V2PtSi2 (space group No. 71)
functional: r²SCAN
minimum optical phonon frequency ω_min at the Γ point (imaginary modes negative): 101.1 cm^-1

B19 TiPd, under biaxial strain of +2.4% in the (100) plane, other dimensions fixed
functional: r²SCAN
electronic density of states near the Fermi level (within about 0.2 eV): 1.072 states/eV per atom
mean carrier speed at the Fermi energy: 3.048 10⁵ m/s
ΔE vs. the undeformed cell: 18.13 meV atom⁻¹
direction-averaged in-plane stress σ_ip (positive for tension): 7.497 GPa

ZnTe (space group F-43m)
functional: r²SCAN
orientation-averaged phonon thermal conductivity at 300 K: 20.42 W m-1 K-1
lattice thermal conductivity (κ_xx + κ_yy + κ_zz)/3 at 300 K with one isotope per element: 21.39 W m-1 K-1
measured: thermal conductivity = 13.21 W/(m K) (295 K, photopyroelectric diffusivity and effusivity)

Be3HgS3Se (space group No. 156)
functional: HSE06
ρ: 4.779 g/cm^3
average distance from each atom to its closest neighbor: 2.173 Å
lattice constant a: 3.625 Å
cell length c: 12.30 Å
mean Hg-site bond distance (CN = 4): 2.489 Å

LuTi2Al3Ga (space group No. 42)
functional: PBEsol
bulk modulus K: 104 GPa

Li2BaBiP (space group No. 107)
functional: HSE06
remark: doubtful: it includes the strain energy of another functional's geometry
formation energy from the elements: -0.80 eV per atom

Zr2WN3 (space group No. 12)
functional: r²SCAN
atomic volume: 11.3 A^3/atom

Cs2AuScH6 (space group No. 8)
functional: HSE06
calculated band-gap energy: 3.24 eV

Mg6IrRh2Cu3 (space group No. 12), 12 GPa
functional: PBEsol
electronic density of states near the Fermi level (within about 0.4 eV): 0.311 states/eV per atom

Sr2Ga2O5 (space group No. 12)
functional: r2SCAN+D3(BJ)-ATM
atomic volume: 13.4 A^3/atom

Ga6As5Sb (space group P3m1)
functional: PBEsol
elastic stiffness c44: 31.74 GPa
Poisson's ratio ν_H in the Hill approximation: 0.254
Vickers hardness (empirical model): 5.726 GPa
longitudinal wave speed c_L in a polycrystal: 4.631 km/s
shear sound speed (polycrystalline): 2.661 km/s
Θ_D (elastic): 306.6 K

Al2PAs (space group No. 26), +0.5% strain applied along the [100] axis
functional: PET-OMat-S (machine-learned potential)
orientation-averaged phonon thermal conductivity at 300 K: 39.00 W m-1 K-1
lattice thermal conductivity (κ_xx + κ_yy + κ_zz)/3 at 300 K with one isotope per element: 39.00 W m-1 K-1